| Crystal | Symmetry | System | lab value | Theory | Compression modulus [GPa] |
|---|---|---|---|---|---|
| trigonal NiAl2 | #164 | - | - | DFT-PBEsol | 121 |
| tetragonal InAl2NAs2 | #119 | - | - | DFT-PBEsol | 85 |
| HfMo2 | Fd-3m | - | - | PET-OMAD-S (machine-learned potential) | 183 |
| ZrSiSe | P4/nmm | - | bulk modulus = 80 GPa (tetragonal P4/nmm, 298 K, Birch-Murnaghan fit, B0' = 16, high-pressure synchrotron XRD) | PET-OMAD-S (machine-learned potential) | 109 |
| rhombohedral KICl2 (potassium iododichloride) | #166 | - | - | DFT-PBEsol | 11 |
| B1 indium mononitride | - | - | bulk modulus = 163 GPa (rock-salt, high-pressure phase, zero-pressure value, energy-dispersive XRD) | DFT-PBEsol | 179 |
| cubic Pd (palladium) | #225 | under an applied pressure of 8 GPa | Pd (Fm-3m) at ambient pressure: bulk modulus = 180.8 GPa (300 K) | DFT-PBE | 212 |
| TiTaW2 | P4mm | - | - | EAM (force field) | 213 |
| trigonal MgZn2Se2Te | #156 | - | - | DFT-PBEsol | 53 |
| trigonal Hf3CN2 | #164 | - | - | PET-MAD-S 1.6 (machine-learned potential) | 218 |
| cubic Zr4C3N | #221 | - | - | DFT-PBEsol | 245 |
| α-trimagnesium dibismuthide | - | - | bulk modulus = 37 GPa (trigonal CaAl2Si2-type, 300 K, equation of state fit to powder XRD) | DFT (LDA) | 43 |
| tetragonal AlB3N4 | #115 | - | - | DFT-PBEsol | 321 |
| orthorhombic ordered Zn0.5Cd0.5Se0.5Te0.5 | #25 | - | - | DFT-PBEsol | 51 |
| tetragonal TiSi3C4 | #115 | biaxial ε∥ = +2%, (001) plane | - | DFT-PBEsol | 187 |
| Ag3Sn | Pm-3m | - | - | DFT-PBEsol | 101 |
| WTiN | Pmn21 | - | - | PET-OMat-S (machine-learned potential) | 259 |
| YScP2O8 | I-4m2 | - | - | DFT-PBEsol | 153 |
| rhombohedral CaCN2 (calcium carbodiimide) | #166 | - | - | DFT-PBEsol | 75 |
| vacancy-ordered double perovskite Rb2PtCl6 | Fm-3m | on the lattice of Cs2PtCl6 | - | PET-MAD-S 1.6 (machine-learned potential) | 7 |
| cubic disodium sulfide | - | - | bulk modulus = 49.4 GPa (antifluorite, isothermal, literature value used as model input) | DFT-PBEsol | 30 |
| BeZnSeTe | R3m | - | - | PET-OMAD-S (machine-learned potential) | 60 |
| WGeSi | Fdd2 | - | - | DFT-PBEsol | 209 |
| delafossite LaCuO2 | - | - | bulk modulus = 154 GPa (delafossite, powder, 298 K, 3rd-order Birch-Murnaghan fit, high-pressure XRD) | DFT-PBEsol | 111 |
| rhombohedral LiYTe2 | #166 | - | - | PET-OMAD-S (machine-learned potential) | 30 |
| L12 Ag3Au | - | - | - | DFT-PBEsol | 133 |
| cubic ordered AlAs0.75P0.25 | #215 | - | - | DFT-PBEsol | 76 |
| hexagonal K3As (tripotassium arsenide) | #194 | - | - | PET-OMAD-S (machine-learned potential) | 13 |
| L21 NbRu2Al | - | under an applied pressure of 3 GPa | - | DFT-PBEsol | 264 |
| atokite (Pd3Sn) | - | - | - | PET-OMAD-S (machine-learned potential) | 169 |
| tetragonal PbTiO3 (lead titanium oxide) | #99 | biaxial ε∥ = +1.5%, (001) plane | unstrained PbTiO3 (tetragonal perovskite, P4mm): bulk modulus = 82.4 GPa (powder, 298 K, Birch-Murnaghan fit, K0' fixed at 4, diamond-anvil X-ray diffraction) | DFT-PBEsol | 100 |
| TiWMoNi | F-43m | - | - | DFT-PBEsol | 232 |